First-principles data

dhcp Al(0001) surface (P63/mmc), 11.8 Å film by r2SCAN → work function φ 4.12 eV; vs measured: Al (Fm-3m): work function 4.23 eV
VFeB2(0 1 0) surface (Amm2), 6.0 Å film by PBE → ⟨dNN⟩ 1.932 angstrom, film thickness t from the outermost nuclear positions 4.409 angstrom, minimum interatomic distance 1.698 angstrom
MoNbSe4 (P-6m2), W substituting for Mo, 1 in 4 by GFN1-xTB (tight binding) (remark: doubtful: it relaxed to a cell whose proportions differ from the given one's by over 8%) → density of states N(E) averaged over approximately EF ± 0.4 eV 0.535 states/eV per atom
D023 ZrAl3 (I4/mmm) by SevenNet-0 (machine-learned potential) → heat of formation -0.49 eV per atom; vs measured: formation enthalpy -206.4 kJ/mol, or -0.5348 eV/atom (D023 tetragonal (tI16), 298 K, solution calorimetry in liquid Al)
Mo3CrN4 (P-6m2), (11-20) surface, 4.2 Å film by LDA (remark: doubtful: it includes the strain energy of another functional's geometry) → γ_surf 2.86 J/m²
Ti5CN4(0 1 0) surface (Immm), 8.5 Å film by PBE → ⟨dNN⟩ 2.045 angstrom, film thickness t from the outermost nuclear positions 6.548 angstrom, minimum interatomic distance 1.955 angstrom
KHg2 (Imma), (110) surface, 4.3 Å film by LDA (remark: doubtful) → density of states N(E) averaged over approximately EF ± 0.2 eV 0.589 states/eV per atom
Mg2Cd (Cmcm), lead dopant on a magnesium site (PbMg) (next to 6 Cd and 6 Mg), 1 in 24 by r2SCAN (remark: doubtful: it includes the strain energy of another functional's geometry) → substitutional energy 0.48 eV